N4Th3 [R-3m] by PET-OMat-S (machine-learned potential) → formation energy -1.67 eV/atom [experiment: formation enthalpy = -1290 kJ/mol (298 K)]
HfHgPd [P4/nmm] by optB88-vdW (remark: doubtful: it includes the strain energy of another functional's geometry) → formation energy -0.38 eV/atom
MoZr4 [I4/m], on the lattice of Ti4Mo by HSEsol → density of states within about 0.2 eV of the Fermi level 0.831 states/eV per atom
Ba3CaS4 [Cmmm] by DFT (r2SCAN) → formation energy -2.40 eV/atom
BaS3Sr2 [Immm] by DFT-PBEsol → lowest optical phonon at the zone centre (negative if imaginary) -98.68 cm⁻¹, mean electronic relative permittivity 4.911, long-wavelength refractive index (mean over directions) 2.216
tetragonal zircon BiVO4 [I41/amd], +4.5% uniaxial strain along [001] by revTPSS → volume 14.7 Å³/atom [experiment: unstrained BiVO4 (I41/amd): volume = 14.63 Å³/atom (diffraction)]
CMgN2 [P6_3/mmc], at 4.5 GPa by DFT (LDA) → theoretical band gap 3.35 eV
Cd2Mg2SeTe3 [Amm2] by GLLB-SC → electron effective mass 0.17 m_e